La2Co2NiPt (Pmma), Pmma order with 100% unlike pairs by r2SCAN meta-GGA -> density of states within about 0.4 eV of the Fermi level 0.740 states/eV per atom, spin polarisation near the Fermi level -26.79 %, largest spin moment on one atom 1.649 μB, energy relative to the Pmma order with 0% unlike pairs -51.36 meV/atom
Ge3ZnS4 (R-3m), on the lattice of Sn3ZnS4 by r2SCAN meta-GGA -> mean distance to the nearest neighbour 2.795 Å, mean distance from the Ge site to its 6 nearest neighbours 2.850 Å
trigonal NaInHfF₆ (P312), (101̄0) biaxial strain, ε = +3% by GLLB-SC (remark: doubtful) -> hole mass (harmonic mean over directions) 2.741 m_e
orthorhombic Bi₃Sb₂Se (Immm) by r2SCAN+SOC -> formation energy -0.01 eV per atom
tetragonal MoCo₃Si₂ (P4/mmm), in the MoRu₃Si₂ lattice by r2SCAN-L -> net magnetic moment 0.41 μB per atom
rhombohedral CaZnAsI (R3̄m), shear strain of +5.4% between the [11̄00] and [0001] directions by r2SCAN+D4 -> mean electron effective mass 0.15 electron masses
cubic RhCoInAl (F4̄3m) by DFT (PBEsol) -> elastic constant C44 77.95 GPa, Poisson's ratio (Hill average) 0.371, longitudinal speed of sound in a polycrystal 5.262 km/s, transverse speed of sound in a polycrystal 2.382 km/s, elastic Debye temperature 331.9 K
hexagonal Sc₄InSnC₂ (P6̄m2), in the Ti₄InSnC₂ lattice by HSE06 hybrid DFT -> calculated band gap 0.00 eV
cubic Sr₃NiO (Pm3̄m) by PET-OMat-S (machine-learned potential) (remark: without LO-TO splitting) -> highest zone-center phonon frequency 243 cm⁻¹
tetragonal HfHgGa₂ (P4/mmm) by MACE-MPA-0 (machine-learned potential) -> volume 18.5 Å³ per atom
orthorhombic Ba₃NiRu₂Ir₃As₆ (F222), (100) biaxial strain, ε = +1.2% by HSE06 hybrid DFT -> calculated band gap 0.00 eV
cubic Ag₂CaGe (Fm3̄m) by HSEsol -> density of states within about 0.2 eV of the Fermi level 0.149 states/eV per atom, shear modulus (Hill average) 9.12 GPa, Young's modulus (Hill average) 26.20 GPa, elastic constant C11 70.54 GPa, elastic constant C12 67.64 GPa, elastic constant C44 23.88 GPa
monoclinic C₆H₈N₂ (P2₁/c), pressurized to 1.5 GPa by r2SCAN+D3(BJ) -> volume 7.8 Å³ per atom [lab value: C6H8N2 (P21/c) at ambient pressure: volume = 9.10 Å³/atom (20 K, diffraction)]
monoclinic Te₂SeSO₈ (Cm), under uniaxial strain of -2.4% in the [100] direction by mBEEF -> mean electron effective mass 0.59 electron masses
tetragonal CdIr₂Ga₂ (P4/mbm) by rMS-RPBEl -> volume 15.4 Å³ per atom
rhombohedral W₂Ti₃Hf₂N₇ (R3m) by r2SCAN+rVV10 -> formation energy -1.40 eV per atom